{"formula": "B20 GeRu", "sg": "P213, no. 198", "case": "+1% uniaxial strain along [111]", "xc": "BEEF-vdW", "mean atomic volume [Å3/atom]": 14.8}
{"formula": "Hg4Se2Te5Zn3", "sg": "R3m, no. 160", "xc": "Stillinger-Weber (force field)", "mean atomic volume [Å3/atom]": 29.6}
{"formula": "GaNRuSr2", "sg": "P4/mmm, no. 123", "xc": "r²SCAN", "mean atomic volume [Å3/atom]": 22.0}
{"formula": "S5SeSn2Ti", "sg": "Cm, no. 8", "xc": "rVV10", "mean atomic volume [Å3/atom]": 23.2}
{"formula": "Cu2CdSnSe3S", "sg": "Cm", "xc": "r2SCAN+D3(BJ)+SOC", "mean atomic volume [Å3/atom]": 23.2}
{"formula": "CuIrZnZr", "sg": "I-4m2, no. 119", "xc": "PET-OMat-S (machine-learned potential)", "mean atomic volume [Å3/atom]": 15.6}
{"formula": "AlCo3Mn2", "sg": "Cmmm, no. 65", "case": "+2.25% biaxial strain in the (100) plane", "xc": "GGA-PBEsol", "mean atomic volume [Å3/atom]": 11.5}
{"formula": "GaIn2Lu2N5", "sg": "R-3m, no. 166", "xc": "AM05", "mean atomic volume [Å3/atom]": 12.2}
{"formula": "PtS", "sg": "R3m", "xc": "SevenNet-0 (machine-learned potential)", "mean atomic volume [Å3/atom]": 18.2, "measured": "PtS (P42/mmc): volume = 18.36 Å³/atom (diffraction)"}
{"formula": "AgAuPd2", "sg": "P2/m, no. 10", "xc": "BEEF-vdW", "mean atomic volume [Å3/atom]": 17.1}
{"formula": "MgNZr3", "sg": "Pm-3m, no. 221", "xc": "MACE-MPA-0 (machine-learned potential)", "mean atomic volume [Å3/atom]": 18.5}
{"formula": "CaGeIn", "sg": "P63/mmc, no. 194", "xc": "GGA-PBEsol", "mean atomic volume [Å3/atom]": 23.2}
{"formula": "HfLu2MgO6", "sg": "R-3, no. 148", "xc": "HSEsol", "mean atomic volume [Å3/atom]": 12.3}
{"formula": "MgPd2Ga", "sg": "P4/mmm", "xc": "r²SCAN", "mean atomic volume [Å3/atom]": 15.1}
{"formula": "Hf3S3Se2Te", "sg": "P3m1, no. 156", "xc": "r2SCAN+rVV10", "mean atomic volume [Å3/atom]": 24.6}
{"formula": "CHfSV", "sg": "P-6m2, no. 187", "xc": "vdW-DF2", "mean atomic volume [Å3/atom]": 14.1}
{"formula": "Rb2HgO2", "sg": "I4/mmm", "xc": "PET-OMat-S+D3(BJ) (machine-learned potential)", "mean atomic volume [Å3/atom]": 24.7, "measured": "volume = 24.39 Å³/atom (diffraction)"}
{"formula": "NiRuY2", "sg": "P4/mmm, no. 123", "xc": "MS-B86bl", "mean atomic volume [Å3/atom]": 19.5}
{"formula": "ordered Cd0.2Mg0.2Zn0.6S0.4Te0.6", "sg": "Cm, no. 8", "xc": "SOGGA", "mean atomic volume [Å3/atom]": 25.9}
{"formula": "AlAs2In2N", "sg": "I-4m2, no. 119", "xc": "PET-OMat-S (machine-learned potential)", "mean atomic volume [Å3/atom]": 22.5}
{"formula": "In2AlSb3", "sg": "Cm", "xc": "LDA", "mean atomic volume [Å3/atom]": 25.0}
{"formula": "strontium metatantalate", "sg": "Pbam, no. 55", "xc": "GGA-PBEsol", "mean atomic volume [Å3/atom]": 13.3, "measured": "SrTa2O6 (Pnma): volume = 13.12 Å³/atom (diffraction)"}
{"formula": "AlCaOSb", "sg": "P63mc, no. 186", "xc": "r²SCAN", "mean atomic volume [Å3/atom]": 21.7}
{"formula": "CaF6K2Zn", "sg": "Fm-3m, no. 225", "xc": "PBEsol+D3", "mean atomic volume [Å3/atom]": 15.0}
{"formula": "half-Heusler AlGeLi", "xc": "MS2", "mean atomic volume [Å3/atom]": 17.8, "measured": "volume = 17.81 Å³/atom (293 K, diffraction)"}
{"formula": "calcium nitride fluoride", "sg": "R-3m, no. 166", "xc": "LDA", "mean atomic volume [Å3/atom]": 14.3}
{"formula": "CdCl6CsY", "sg": "P312, no. 149", "xc": "PET-OMAD-S+D3(BJ) (machine-learned potential)", "mean atomic volume [Å3/atom]": 32.0}
{"formula": "Zr2NbSb", "sg": "Ama2", "xc": "SevenNet-0 (machine-learned potential)", "mean atomic volume [Å3/atom]": 21.1}
{"formula": "ordered Hg0.25Zn0.75S0.5Se0.5", "sg": "Pmm2, no. 25", "xc": "BEEF-vdW", "mean atomic volume [Å3/atom]": 23.9}
{"formula": "TiTaAu", "sg": "P4/nmm", "xc": "GGA-PBEsol", "mean atomic volume [Å3/atom]": 16.8}
{"formula": "GaNY3", "sg": "Pm-3m, no. 221", "case": "+1.6% uniaxial strain along [001]", "xc": "r2SCAN+SOC", "mean atomic volume [Å3/atom]": 21.5}
{"formula": "Mo4TaW3", "sg": "Pmmm, no. 47", "xc": "HSE", "mean atomic volume [Å3/atom]": 15.8}